Simulation summary

According to DFT-HSE06, In (space group Im-3m) has a V/N of 27.0 A^3/atom. Experimentally, In (I4/mmm) has a volume of 26.02 Å³/atom (diffraction).